Computed values

MACE-MPA-0 (machine-learned potential) gives orthorhombic CN in Pnnm, no. 58 a volume per atom of 6.3 Å³ per atom.
PBEsol gives tetragonal Au$_{2}$AsPSe$_{8}$ in P$\bar{4}$, no. 81 a volume per atom of 23.8 Å³ per atom.
r²SCAN+rVV10 predicts that triclinic C$_{4}$H$_{5}$NO$_{4}$S in P$\bar{1}$, no. 2 has a volume per atom of 9.7 Å³ per atom. Experimentally, C4H5NO4S (P-1) has a volume of 10.29 Å³/atom (150 K, diffraction).
HSE06 predicts that orthorhombic GaHg$_{2}$RbTe$_{4}$ in I222, no. 23 has a volume per atom of 38.9 Å³ per atom.
PBEsol predicts that orthorhombic Al$_{2}$La$_{2}$ZnMg in Immm, no. 71 has a volume per atom of 24.0 Å³ per atom.
HSE06 gives monoclinic NiW$_{3}$Al$_{2}$ in C2, no. 5 (at a pressure of 8 GPa) a volume per atom of 14.1 Å³ per atom.
r2SCAN predicts that zinc-blende cadmium(II) sulfide in F$\bar{4}$3m, no. 216 (uniaxial strain ε = +3% along [110]) has a volume per atom of 25.6 Å³ per atom. Experimentally, unstrained CdS (F-43m) has a volume of 24.81 Å³/atom (diffraction).
PBEsol gives Ti$_{2}$CSn MAX phase a volume per atom of 14.5 Å³ per atom.
PET-OMAD-S (machine-learned potential) gives trigonal Bi$_{2}$S$_{3}$ (bismuth trisulfide) in P31c, no. 159 a volume per atom of 24.9 Å³ per atom. Experiment gives Bi2S3 (Pnma) a volume of 25.36 Å³/atom (diffraction).
HSEsol predicts that Mn2IrRu2PtAl2 in P-4m2 has a volume per atom of 13.4 Å³ per atom.
SevenNet-0 (machine-learned potential) gives monoclinic La$_{2}$Zr$_{2}$O$_{7}$ (lanthanum zirconium oxide) in P2$_{1}$, no. 4 a volume per atom of 14.8 Å³ per atom. Experimentally, La2Zr2O7 (Fd-3m) has a volume of 14.35 Å³/atom (diffraction).
PET-MAD-S 1.6 (machine-learned potential) gives Sc3As2S in P-3m1 a volume per atom of 19.6 Å³ per atom.